DFT results

CeO (space group No. 225) (-1.5% biaxial strain parallel to (111), zero out-of-plane strain) was studied in SevenNet-0 (machine-learned potential), where its lowest optical phonon frequency at Γ (imaginary shown as negative) equals 282.2 1/cm.
Within DFT (PBE), gamma-Ge3N4 (space group Fd-3m) is found to have a lowest optical phonon frequency at Γ (imaginary shown as negative) of 142.5 1/cm, a mean high-frequency relative permittivity of 7.063, a directionally averaged long-wavelength refractive index of 2.658 and a signed birefringence (n<sub>ε</sub> − n<sub>ω</sub>) of 0.000. As measured, it has a refractive index of 2.4 (Brillouin scattering combined with laser ultrasonics).
Within DFT (PBEsol), MoW<sub>2</sub> (space group No. 164) (ε<sub>biax</sub> = +3% in the (0001) plane) is found to have a lowest optical phonon frequency at Γ (imaginary shown as negative) of 142.4 1/cm.
AlInPSb (space group No. 160) (ε<sub>biax</sub> = -1% in the (0001) plane) was studied in r2SCAN meta-GGA, where its lowest optical phonon frequency at Γ (imaginary shown as negative) equals 54.70 1/cm.
PbSe<sub>6</sub>SnTi<sub>2</sub> (space group No. 123) was studied in SevenNet-l3i5 (machine-learned potential), where its lowest optical phonon frequency at Γ (imaginary shown as negative) equals -108.4 1/cm.
CsNbO<sub>3</sub> (space group No. 38) was studied in MACE-MPA-0+D3(BJ) (machine-learned potential), where its lowest optical phonon frequency at Γ (imaginary shown as negative) equals 75.61 1/cm.
Cd<sub>2</sub>Mg<sub>2</sub>Se<sub>7</sub>Zn<sub>3</sub> (space group No. 160) was studied in RPBE, where its lowest optical phonon frequency at Γ (imaginary shown as negative) equals 24.45 1/cm.
O<sub>6</sub>SiSnZr (space group No. 3) was studied in SevenNet-l3i5 (machine-learned potential), where its lowest optical phonon frequency at Γ (imaginary shown as negative) equals -74.61 1/cm.